Computed values

## rock-salt lithium chloride
GW (G0W0 from PBE) results
calculated smallest direct gap: 9.141 eV
experimental value: band gap = 9.4 eV

## CoFePd in I4mm
MACE-MPA-0 (machine-learned potential) results
remark: doubtful: it relaxed to a cell whose proportions differ from the given one's by over 8%
bulk modulus: 154 GPa

## AlIn3Sb4 in Cm
LDA results
volume: 32 Å³ per atom

## CoFeMnNi in Pmmm, -2% uniaxial strain along [100]
revTPSS results
density of states within about 0.2 eV of the Fermi level: 1.218 states/eV per atom
mean Fermi velocity: 2.813 10⁵ m/s
spin polarisation near the Fermi level: 28.92 %
largest spin moment on one atom: 1.829 μB

## CdCrS2 in R3m
PBEsol results
formation energy: -0.4 eV per atom

## N6Nb3TaV2 in P3m1, +0.75% biaxial strain in the (0001) plane
SCAN results
density of states within about 0.4 eV of the Fermi level: 0.153 states/eV per atom

## GaAlNP in R3m
PET-MAD-S 1.6 (machine-learned potential) results
volume: 15 Å³ per atom

## defect chalcopyrite cadmium gallium selenide, -0.75% biaxial strain in the (110) plane
PET-OMat-S (machine-learned potential) results
energy relative to the unstrained cell: 0.640 meV/atom
mean in-plane stress, positive in tension: -0.510 GPa